When Co2PdAl4 (I4/mmm) is calculated with DFT-r2SCAN, the shear modulus is 81 GPa and the Young's modulus is 205 GPa.
We ran r²SCAN+rVV10 on Co3 Hf1 Mn1 Sc1 (R3m) and found that its density is 9.06 g/cm³, its energy above competing phases is 57 meV/atom, its cohesive energy is 5.17 eV/atom and its states at Fermi level is 0.75 per eV per atom.
When Ca2 Hf5 O12 (P-1) is calculated with DFT-r2SCAN, the density is 8.16 g/cm³, the energy above competing phases is 36 meV/atom and the cohesive energy is 7.38 eV/atom.
We ran DFT-r2SCAN on perovskite NaOsO3 and found that its density is 8.03 g/cm³, its energy above competing phases is 7 meV/atom and its cohesive energy is 4.98 eV/atom.
When C1 F2 Sc2 (P-3m1) is calculated with r²SCAN+rVV10, the theoretical band gap is 1.24 eV.
When NaCuO2 (Fd-3m) is calculated with DFT-HSE06, the largest atomic moment is 1.05 μB, the magnetisation is 0.59 T and the lead of parallel spins over the best other order is 29 meV per magnetic atom.
When ferric oxide (C2/m) is calculated with r²SCAN+U, the volume is 11.3 Å³ per atom. When Fe2O3 (R-3c) is measured, the volume is 10.09 Å³/atom (diffraction).
We ran DFT-r2SCAN on Cu2 O3 Ru1 (P1) and found that its largest atomic moment is 0.79 μB, its magnetisation is 0.02 T and its size of the spin polarisation at Fermi level is 11 %.
We ran r²SCAN+rVV10 on α-MnTe (P63/mmc) and found that its largest atomic moment is 4.36 μB, its magnetisation is 0.00 T and its lead of parallel spins over the best other order is -161 meV per magnetic atom. Measurements on it find an ordered moment of 5 μB (NiAs type, for Mn).
We ran DFT-r2SCAN on the (114) face of powellite (calcium molybdate) and found that its surface energy is 0.65 J/m².
We ran DFT-r2SCAN on ordered In0.5Ga0.25Al0.25As (I-4) and found that its formation energy is -0.46 eV per atom.
When Al2 S6 Ta1 Zn1 (P3m1) is calculated with r²SCAN+rVV10 (remark: the magnetic order is undecided), the net magnetic moment is 0.05 μB per atom.
We ran DFT-r2SCAN on Mg5ZnTi4V2N12 (C2/m) and found that its largest atomic moment is 0.69 μB, its magnetisation is 0.00 T and its lead of parallel spins over the best other order is -8 meV per magnetic atom.
When Fe6 Ta5 W2 (R-3m) (double counting: fixed, bands: pbesol, kelvin: 600) is calculated with PBEsol+DMFT at 600 K with a fixed double counting, the magnetic ions' share of the states at the poorer edge of the gap by DMFT, taken as 0 if there is no gap or a wide band sets it is 0.00 %.
We ran DFT-r2SCAN on Co5 Ga1 Ir2 (Cmmm) and found that its theoretical band gap is 0.00 eV.
When Mo3 N4 P1 (P-6m2) is calculated with r²SCAN+rVV10, the density is 7.01 g/cm³, the energy above competing phases is 68 meV/atom, the cohesive energy is 5.66 eV/atom and the states at Fermi level is 0.33 per eV per atom.